K3Ta2AsS11 [Cc] / revPBE+D3 / average volume per atom: 23 A^3/atom [measured: volume = 24.22 Å³/atom (100 K, diffraction)]
ICl (iodine(I) chloride) [P2_1/c] / HSE06 (remark: it relaxed far from the starting structure) / average volume per atom: 46 A^3/atom [measured: volume = 35.72 Å³/atom (diffraction)]
BeTe [F-43m] / r2SCANh / average volume per atom: 23 A^3/atom
GdIr2 intermetallic [Fd-3m] / AM05 / average volume per atom: 18 A^3/atom [measured: volume = 17.93 Å³/atom (diffraction)]